{"compound": "monoclinic Ga3S7 (gallium sulfide)", "space_group": "Cc", "method": "r²SCAN+rVV10", "volume [Å³ per atom]": 23}
{"compound": "orthorhombic FeCo2B (iron cobalt boride)", "space_group": "Pnma", "method": "r2SCAN", "volume [Å³ per atom]": 10}
{"compound": "tetragonal Co-Zn compound Co4Zn", "space_group": "I4/m", "method": "r2SCAN", "volume [Å³ per atom]": 11}
{"compound": "triclinic Ti2Zn3Si (titanium zinc silicide)", "space_group": "P-1", "method": "r2SCAN", "volume [Å³ per atom]": 15}
{"compound": "Co8Ni3Pt5", "space_group": "P4/mmm", "method": "r2SCAN", "volume [Å³ per atom]": 12}
{"compound": "tetragonal ZnAl2SnAs4 (zinc aluminum tin arsenide)", "space_group": "I-42m", "method": "r2SCAN", "volume [Å³ per atom]": 24}
{"compound": "trigonal Cr-Ru-Al compound Cr2Ru3Al", "space_group": "P-3m1", "method": "r2SCAN", "volume [Å³ per atom]": 13}
{"compound": "tetragonal MgNpTiO6 (magnesium neptunium titanium oxide)", "space_group": "P42nm", "method": "r2SCAN", "volume [Å³ per atom]": 12}
{"compound": "triclinic F15H2NORb4Ti2", "space_group": "P1", "method": "r2SCAN", "volume [Å³ per atom]": 15}
{"compound": "monoclinic Fe2TiO4 (iron titanium oxide)", "space_group": "C2/m", "method": "r²SCAN+U", "volume [Å³ per atom]": 11, "lab value": "Fe2TiO4 (Fd-3m): volume 11.14 Å³/atom (diffraction)"}
{"compound": "triclinic CrVF8 (chromium vanadium fluoride)", "space_group": "P-1", "method": "r²SCAN+U+rVV10", "volume [Å³ per atom]": 13}
{"compound": "tetragonal Ba3B2 (barium boride)", "space_group": "I4/mmm", "method": "r2SCAN", "volume [Å³ per atom]": 41}
{"compound": "rhombohedral Zn3In2O4 (zinc indium oxide)", "space_group": "R3m", "method": "r2SCAN", "volume [Å³ per atom]": 14}
{"compound": "orthorhombic LaLuTe3 (lanthanum lutetium telluride)", "space_group": "Pnma", "method": "r²SCAN+rVV10", "volume [Å³ per atom]": 32}
{"compound": "trigonal Cu5InO4 (copper indium oxide)", "space_group": "P-3m1", "method": "r2SCAN", "volume [Å³ per atom]": 13}
{"compound": "hexagonal Fe2AlSb (iron aluminum antimonide)", "space_group": "P-6m2", "method": "r²SCAN+rVV10", "volume [Å³ per atom]": 16}
{"compound": "double perovskite BiCl6Cs2Cu", "space_group": "Fm-3m", "method": "HSEsol", "volume [Å³ per atom]": 28}
{"compound": "orthorhombic Nb4B (niobium boride)", "space_group": "Pmc21", "method": "r2SCAN", "volume [Å³ per atom]": 15}
{"compound": "hexagonal Sc3Co3GaGe2 (scandium cobalt gallium germanide)", "space_group": "P-62m", "method": "r2SCAN", "volume [Å³ per atom]": 16}
{"compound": "LuCuGe", "space_group": "P63mc", "system": "no spin", "method": "r²SCAN+rVV10", "volume [Å³ per atom]": 17}
{"compound": "tetragonal MgP2Si", "space_group": "P41212", "method": "r2SCAN", "volume [Å³ per atom]": 22, "lab value": "MgP2Si (I-42d): volume 20.65 Å³/atom (diffraction)"}
{"compound": "rhombohedral Ti-Mo-Cr compound Ti2MoCr", "space_group": "R-3m", "method": "r2SCAN", "volume [Å³ per atom]": 16}
{"compound": "CaBi2TeSe3", "space_group": "R3m", "method": "r²SCAN+rVV10", "volume [Å³ per atom]": 30}
{"compound": "Rb3Cu2O5", "space_group": "Cmcm", "method": "r²SCANh", "volume [Å³ per atom]": 22}